DFT results

B1 PbSe by DFT (PBEsol) -> theoretical band gap 0.28 eV [experimental value: band gap = 0.27 eV (powder, diffuse reflectance)]
ZrCl$_{4}$ [P2/c, #13], +0.75% (010) biaxial strain by HSE06@PBE -> theoretical band gap 5.18 eV
BaSe$_{3}$ [P$\bar{4}$2$_{1}$m, #113], +3% uniaxial deformation along [100] by HSE06 hybrid DFT -> theoretical band gap 1.63 eV [experimental value: unstrained BaSe3 (P-421m): band gap = 1.6 eV (powder, optical absorption edge)]
Zn$_{2}$CdMgO$_{4}$ [P3m1, #156], ordered, space group P3m1, 20% unlike pairs by HSE06@PBE -> theoretical band gap 2.03 eV
YCd3 [Fm-3m], at 1 GPa by optB88-vdW -> theoretical band gap 0.00 eV
AlCo [P2$_{1}$3, #198], +1% strain along the [001] axis, no transverse cell relaxation by DFT (PBE) -> theoretical band gap 0.00 eV [experimental value: unstrained AlCo (Pm-3m): band gap = 0 eV (metallic, no gap)]
Mn$_{2}$Ti Laves phase, -1.2% (0001) biaxial strain by r2SCAN meta-GGA (remark: doubtful) -> theoretical band gap 0.00 eV
Zn$_{3}$CdSSe$_{3}$ [R3m, #160] by WC -> theoretical band gap 1.07 eV
LiCsI$_{2}$ [P$\bar{3}$m1, #164] by r2SCAN meta-GGA -> theoretical band gap 4.02 eV
Al$_{2}$ScGaO$_{6}$ [R3, #146] by DFT (PBEsol) -> theoretical band gap 4.30 eV
GaB3N2P2 [Cm] by GFN1-xTB (tight binding) -> theoretical band gap 0.90 eV
AlGaB$_{2}$N$_{4}$ [Cm, #8], -3% (100) biaxial strain by r2SCAN+D3(BJ) -> theoretical band gap 4.45 eV
PbGa$_{2}$ [Fd$\bar{3}$m, #227] by DFT-LDA -> theoretical band gap 0.00 eV
MoW$_{3}$O$_{12}$ [P4/mmm, #123], -2% (110) biaxial strain by HSE06@PBE -> theoretical band gap 1.82 eV
double perovskite OsCaBa$_{2}$O$_{6}$, external pressure of 12 GPa by DFT-LDA -> theoretical band gap 0.00 eV
AlYO$_{3}$ [R$\bar{3}$c, #167] by PBE0@PBE -> theoretical band gap 7.78 eV
Zn$_{4}$MgS$_{5}$ [R3m, #160], +0.5% (0001) biaxial strain by PBE+D3(BJ) -> theoretical band gap 2.09 eV
ScAlN2 [Pmmn] by DFT (PBE) -> theoretical band gap 0.88 eV
HfCaO$_{2}$F$_{2}$ [R3m, #160], in the unit cell of CaTiO$_{2}$F$_{2}$ by DFT (PBEsol) -> theoretical band gap 4.69 eV
SnSrO$_{3}$ [Imma, #74], -4.5% biaxial strain parallel to (001), zero out-of-plane strain by HSE06@PBE -> theoretical band gap 4.38 eV [experimental value: unstrained SnSrO3 (orthorhombic, Pnma): optical gap = 3.88 eV (powder, UV-Vis reflectance)]
ScLaZnO$_{4}$ [I4mm, #107] by mBJ -> theoretical band gap 1.28 eV
PtZrS$_{4}$ [P2/m, #10], -2% (100) biaxial strain by HSE06@PBE -> theoretical band gap 1.08 eV
TaAlO$_{4}$ [Cmmm, #65] by DFT (PBE) -> theoretical band gap 1.86 eV
ZrWAg2S4 [P3m1] by DFT-LDA -> theoretical band gap 0.00 eV
Ni$_{2}$PdPtSi$_{4}$ [Pm, #6], +0.75% uniaxial deformation along [010] by DFT (PBEsol) -> theoretical band gap 0.00 eV
ZnMgO$_{2}$ [P3m1, #156] by LAK -> theoretical band gap 2.16 eV [experimental value: Mg0.5Zn0.5O (alloy): band gap = 4.5 eV (film, metastable solid solution)]
SnGeO$_{4}$ [Pnc2, #30] by HSE03 -> theoretical band gap 2.42 eV
Ga$_{2}$TeSe [P6$_{3}$mc, #186] by DFT-LDA -> theoretical band gap 0.31 eV [experimental value: GaTe0.5Se0.5 (alloy, monoclinic, C2/m): band gap = 1.8 eV (nanostructure, photoluminescence)]
TiZrSr$_{2}$O$_{6}$ [P4mm, #99] by RPBE -> theoretical band gap 2.12 eV
rutile-type CaCl$_{2}$ by GW (G0W0@LDA) -> theoretical band gap 8.14 eV [experimental value: CaCl2 (Pnnm): band gap = 10.5 eV (single crystal, XPS and quantum yield)]
3R-WS$_{2}$, -2% (10$\bar{1}$0) biaxial strain by HSE06@PBE -> theoretical band gap 1.25 eV [experimental value: unstrained WS2 (3R, R3m): optical gap = 2.07 eV]
TiOF$_{2}$ [P4/mmm, #123], external pressure of 3 GPa by DFT (PBE) -> theoretical band gap 2.21 eV [experimental value: TiOF2 (cubic, Pm-3m) at ambient pressure: band gap = 2.97 eV (powder, UV-Vis diffuse reflectance)]